Calculated properties

Experiment gives CuScO2 (P63/mmc) a volume of 12.78 Å³/atom (11 K, diffraction). We ran PBE on 2H-CuScO<sub>2</sub> (P6<sub>3</sub>/mmc) and found that its cell volume per atom is 13 Å³/atom.
We ran rev-vdW-DF2 on ordered Zn<sub>0.625</sub>Mg<sub>0.375</sub>O (C2/m) (under 1 GPa) and found that its ρ is 5.629 g/cc, its nearest-neighbor distance averaged over all atoms is 2.126 Å and its average nearest-neighbor distance at the 4-coordinate Mg site is 2.129 Å.